{"formula": "Na2BeGeSe4", "sg": "I-4", "case": "Bi substituting for Ge, 1 in 4", "xc": "PBEsol", "substitution energy E_sub [eV]": 1.33}
{"formula": "Ni4Co2La3", "sg": "C2/m, #12", "case": "(010) facet, 4.0 Å film", "xc": "HSE06", "magnetic moment [Bohr magnetons per atom]": 0.34}
{"formula": "Nb2CN", "sg": "P-6m2", "case": "neutral Nb vacancy (next to 6 N), 32-atom cell", "xc": "SOGGA", "near-Fermi-level density of states (DOS, window half-width ≈ 0.4 eV) [states/eV per atom]": 0.409}
{"formula": "Zn4C4PN7", "sg": "P1, #1", "xc": "r2SCAN", "cell volume per atom [Å3/atom]": 14.2}
{"formula": "rock-salt GaN", "case": "Ru substitutional on Ga, 1 in 16", "xc": "r2SCAN+D3(BJ)-ATM", "cell spin magnetic moment [μB]": 1, "largest local magnetic moment (spin contribution) [μB]": 0.654}
{"formula": "WTaSe4", "sg": "P-6m2, #187", "case": "neutral Se-on-W antisite, 24-atom cell, from the pure elements", "xc": "r2SCAN", "remark": "doubtful: it includes the strain energy of another functional's geometry", "formation enthalpy [eV]": 4.49}
{"formula": "rutile GeO2", "xc": "MGGAC", "strong optical absorption onset E_onset at 10 μm⁻¹ [eV]": 5.546, "optical reflectivity at a wavelength of 589 nm [%]": 9.923, "n(589 nm)": 1.920, "absorption index k at 589 nm": 0.000, "n(193 nm)": 2.132, "absorption index k at 193 nm": 0.233, "observed": "refractive index = 2.016 (crystalline, 6-coordinated Ge, at 589 nm, mean over crystal directions if anisotropic)"}
{"formula": "Pt5Co3", "sg": "P4/mmm, #123", "case": "(110) facet, 5.7 Å film", "xc": "BEEF-vdW", "near-Fermi-level density of states (DOS, window half-width ≈ 0.2 eV) [states/eV per atom]": 1.355, "spin polarization near the Fermi level [%]": -50.47, "largest local magnetic moment (spin contribution) [μB]": 2.076}
{"formula": "LaF3", "sg": "P63/mmc, #194", "xc": "HSE06", "calculated band gap [eV]": 9.42, "observed": "LaF3 (P-3c1): optical gap = 10.1 eV (295 K, synchrotron VUV absorption edge)"}
{"formula": "Zr2AlC", "sg": "R-3m", "case": "(11-20) surface, 4.9 Å film", "xc": "PBEsol", "surface energy σ [J/m2]": 2.30}
{"formula": "IrZrBa", "sg": "P4/nmm, #129", "case": "(100) facet, 11.7 Å film", "xc": "r2SCAN+SOC", "calculated band gap [eV]": 0.00}
{"formula": "Bi2RhTi4", "sg": "C2/c, #15", "case": "neutral Bi-on-Rh antisite, 28-atom cell", "xc": "vdW-DF-cx", "near-Fermi-level density of states (DOS, window half-width ≈ 0.4 eV) [states/eV per atom]": 1.131}